VGa<sub>3</sub> (space group No. 223), P = 15 GPa by DFT-PBEsol (remark: not the ground state; doubtful) → mean atomic volume 13.8 Å³/atom
TiPdSi2 (space group Pmc21), -2.4% uniaxial strain along [001] by DFT-PBEsol → mean atomic volume 14.3 Å³/atom
Mg<sub>2</sub>GeO<sub>4</sub> (space group No. 164), -1% biaxial strain parallel to (0001) by MACE-MPA-0 (machine-learned potential) → mean atomic volume 11.2 Å³/atom [experimental value: unstrained Mg2GeO4 (Fd-3m): volume = 10.01 Å³/atom (diffraction)]
Sr<sub>2</sub>ZrNbO<sub>6</sub> (space group No. 123) by DFT (LDA) → mean atomic volume 13.2 Å³/atom
InAl<sub>5</sub> (space group No. 12) by SevenNet-0 (machine-learned potential) (remark: doubtful: it relaxed to a cell whose proportions differ from the given one's by over 8%) → mean atomic volume 18.7 Å³/atom
Hg<sub>3</sub>Zn<sub>2</sub>Se<sub>2</sub>Te<sub>3</sub> (space group No. 160) by Stillinger-Weber (force field) → mean atomic volume 29.0 Å³/atom
CdZn<sub>5</sub>O<sub>6</sub> (space group No. 8) by MACE-MPA-0 (machine-learned potential) → mean atomic volume 13.1 Å³/atom
HfGeSi2O8 (space group Imm2), at 20 GPa by DFT-PBEsol → mean atomic volume 8.9 Å³/atom
AlN (space group Fm-3m) by DFT-PBE → mean atomic volume 8.5 Å³/atom [experimental value: AlN (P63mc): volume = 10.43 Å³/atom (diffraction)]
Sr<sub>2</sub>ZrTiO<sub>6</sub> (space group No. 99) by DFT-PBEsol → mean atomic volume 13.1 Å³/atom
TaWMo (space group No. 42), +3% biaxial strain parallel to (001) by MACE-MPA-0 (machine-learned potential) → mean atomic volume 17.1 Å³/atom
W<sub>3</sub>Mo (space group No. 223) by MACE-MPA-0 (machine-learned potential) → mean atomic volume 16.1 Å³/atom
KLaHf<sub>2</sub>O<sub>6</sub> (space group No. 25) by SevenNet-l3i5 (machine-learned potential) → mean atomic volume 14.1 Å³/atom
Sn<sub>4</sub>S<sub>7</sub>Se (space group No. 156) by PBE+D3(BJ) → mean atomic volume 22.9 Å³/atom
CoAg (space group No. 166) by MACE-MPA-0 (machine-learned potential) → mean atomic volume 14.6 Å³/atom
AuSbPCl (space group No. 156) by PBE+D3(BJ) → mean atomic volume 23.9 Å³/atom